{"formula": "Ag4Zn2Si2Se7S", "sg": "P1", "xc": "DFT-PBEsol", "polycrystalline transverse sound velocity [km/s]": 1.857, "θD^el [K]": 218.7}
{"formula": "In₂Ga₂As₃Sb", "sg": "P3m1, trigonal", "case": "+1.6% uniaxial strain parallel to [11̄00]", "xc": "DFT-r2SCAN", "mean transverse strain ε_trans [%]": -0.396}
{"formula": "CoTeI", "sg": "Pmmn, orthorhombic", "case": "at 2 gigapascals", "xc": "rVV10", "volume [A^3/atom]": 25.4}
{"formula": "LaOBr", "sg": "P4/nmm", "case": "at 0.5 GPa", "xc": "WC", "calculated Eg (direct) [eV]": 3.635, "experiment": "LaOBr (P4/nmm) at ambient pressure: band gap = 5.35 eV (powder, diffuse reflectance)"}
{"formula": "Ti₆C", "sg": "Cmmm, orthorhombic", "case": "constrained to the Ti₆O lattice", "xc": "HSE12", "calculated Eg [eV]": 0.00}
{"formula": "GeO2", "sg": "Fm-3m", "xc": "LAK", "enthalpy of formation [eV/atom]": -1.13, "experiment": "GeO2 (phase not stated): formation enthalpy = -580 kJ/mol, or -2.004 eV/atom (298 K)"}
{"formula": "LaCd3Al2", "sg": "P6/mmm", "xc": "DFT-PBEsol", "remark": "without LO-TO splitting", "top zone-centre optical mode [cm⁻¹]": 290}
{"formula": "Zn₂Ge₂P₃Sb", "sg": "C2, monoclinic", "case": "-2.4% uniaxial strain parallel to [010]", "xc": "DD-r2SCANH", "calculated Eg (direct) [eV]": 1.345}
{"formula": "Ti2AlAg", "sg": "P4/mmm", "xc": "DFT-PBEsol", "enthalpy of formation [eV/atom]": -0.19}
{"formula": "Ba₂Mg₃Al", "sg": "R3̄m, rhombohedral", "xc": "mBEEF", "calculated Eg [eV]": 0.00}
{"formula": "ordered In₀.₈Al₀.₂P", "sg": "Imm2, orthorhombic", "xc": "DFT-r2SCAN", "enthalpy of formation [eV/atom]": -0.44}
{"formula": "SbSO", "sg": "I4/mmm, tetragonal", "case": "-2% uniaxial strain parallel to [110]", "xc": "PET-MAD-S 1.6 (machine-learned potential)", "energy relative to the unstrained structure [meV/atom]": 4.219, "σ_uniaxial (tensile > 0) [GPa]": -3.833}